{"formula": "BaBiS2F", "sg": "P4/nmm", "case": "(101) surface, 11.8 Å film", "xc": "DFT-LDA", "remark": "doubtful: the gap is so narrow that the bands may be crossed or inverted", "calculated energy gap [eV]": 0.11}
{"formula": "Pt2ZnGe2", "case": "(11-20) film, about 9 Å thick (on the ordered crystal's own axes), with Ni for the outermost Pt", "xc": "HISS", "calculated energy gap [eV]": 0.00}
{"formula": "monoclinic ordered Cs0.5Rb1.5PdSe2", "sg": "Cm, No. 8", "xc": "HSE", "calculated energy gap [eV]": 1.79}
{"formula": "SrAu2AgAl2", "case": "(11-20) slab, about 9 Å thick, with Mg for the outermost Ag", "xc": "mBEEF", "calculated energy gap [eV]": 0.00}
{"formula": "CoAl2Si2", "sg": "C2/m", "case": "(010) surface, 5.5 Å film", "xc": "HISS", "calculated energy gap [eV]": 0.00}
{"formula": "tetragonal MgIrZn2", "sg": "I4/mmm, No. 139", "xc": "GGA-PBEsol", "calculated energy gap [eV]": 0.00}
{"formula": "cubic AuIn2", "sg": "Fm-3m, No. 225", "xc": "HSE", "calculated energy gap [eV]": 0.00, "experimental value": "band gap 0 eV (a metal, no gap)"}
{"formula": "hexagonal Sc3Zn4Si2", "sg": "P-62m, No. 189", "case": "(10-10)-oriented surface, 11.1 Å film", "xc": "HISS", "calculated energy gap [eV]": 0.00}